Formula & Space group & Case & Theory & Remark & Static dielectric constant & measured \\
\hline
Cs$_{2}$Rb$_{2}$KCuSb$_{2}$ & #166 & - & DFT-PBEsol & doubtful & 16.1 & - \\
Li3AgH4Se4 & P2 & - & DFT-PBEsol & - & 6.2 & - \\
Ag$_{2}$CdSiS$_{2}$Se$_{2}$ & #5 & - & DFT-PBEsol & doubtful & 11.1 & - \\
Lu3Si5N9O & Pbcm & - & DFT-PBEsol & - & 17.9 & - \\
Na$_{2}$ThAs$_{2}$ & #164 & - & DFT-PBEsol & - & 21.7 & - \\
lithium gallium nitride & #206 & biaxial ε$_{∥}$ = -2%, (110) plane & DFT-PBEsol & - & 10.9 & - \\
LiAlC4N4 & P-43m & - & DFT-PBEsol & - & 2.9 & - \\
Na$_{2}$MgZrSeS$_{3}$ & #6 & - & DFT-PBEsol & doubtful & 27.7 & - \\
rock-salt thallous chloride & - & biaxial ε$_{∥}$ = +2%, (110) plane & GAM & - & 22.5 & unstrained TlCl (phase not stated): static permittivity 31.9 (at 1 MHz) \\
α-H2O4U & - & +2% biaxial strain in the (100) plane & DFT-r2SCAN & - & 9.3 & - \\
MgCuAlTe3 & Cm & - & DFT-PBEsol & doubtful & 10.4 & - \\
Li3N & P6/mmm & -2% biaxial strain in the (0001) plane & AM05 & doubtful & 10.6 & unstrained Li3N (P6/mmm): static permittivity 10.5 (in the basal plane, infrared reflectivity) \\
CsScSSe & #160 & - & DFT-PBEsol & - & 15.8 & - \\
La3CuPbS7 & P63 & - & DFT-PBEsol & doubtful & 20.0 & - \\
NaH$_{6}$PO$_{6}$ & #19 & 2.5 GPa & DFT-PBEsol & - & 6.7 & - \\
LiNbOsSn & #216 & - & DFT-PBEsol & - & 44.7 & - \\